First-principles data

| Formula | Space group | Case | measured | Functional | Remark | Calculated E_g [eV] |
|---|---|---|---|---|---|---|
| MnNiTi2O6 | R3 | - | - | DFT-PBE | not the ground state | 0.34 |
| AgCu2Sn (010) surface | P21/m | 8.7 Å film | - | DFT (LDA) | - | 0.00 |
| ordered In0.5Al0.5P0.5Sb0.5 (11-20) surface | P3m1 | 8.5 Å film | - | DFT-HSE06 | - | 2.01 |
| AgPAsI (110) surface | Pmm2 | 11.0 Å film | - | DFT (LDA) | doubtful: the cells may differ in a second way, such as a distortion that only some of them made, so their differences needn't come from the stated change | 0.00 |
| hydrophilite (CaCl2) | - | (010)-oriented surface, 9.7 Å film | bulk CaCl2 (Pnnm): band gap 10.5 eV (single crystal, XPS and quantum yield) | DFT-r2SCAN | - | 5.95 |
| ordered Mg2AsBr0.75Cl0.25 | R-3m | - | - | DFT-r2SCAN | - | 1.17 |
| Be3ZnO4 | Amm2 | - | - | HSE06@PBE | - | 5.46 |
| Sc2Pt3Si2 (010) surface | Pbam | 4.3 Å film | - | DFT-r2SCAN | - | 0.00 |
| CdGa4As4Se (11-20) surface | R3m | 4.1 Å film | - | DFT-PBE | - | 1.65 |
| HfTiS4 | P2/m | sheet, 1 layer | - | HSEsol | - | 1.09 |
| HInO2 | Pmn21 | (100) surface, 6.6 Å film | HInO2 (Pmn21): optical gap 3.7 eV (at an unstated temperature, by diffuse reflectance, on a powder) | revPBE | - | 1.88 |
| β-Sn3N4 | P63/m | - | Sn3N4 (γ, spinel, Fd-3m): band gap 1.55 eV | DFT-HSE06 | - | 1.40 |
| ordered Sn0.5Ge0.5Se0.5Te0.5 (11-20) surface | R3m | 6.3 Å film | - | HSE06@PBE | - | 0.72 |
| zircon-type YVO4 | - | - | optical gap 3.78 eV (at an unstated temperature, by optical absorption, on a single crystal) | DFT-HSE06 | - | 4.46 |
| LiPd2Sn | - | (110) surface slab, about 9 Å thick, with Hf for the outermost Sn | - | DFT-r2SCAN | - | 0.00 |
| InAl2N3 (110) surface | Cmc21 | 4.9 Å film | - | PBE0@PBE | - | 2.80 |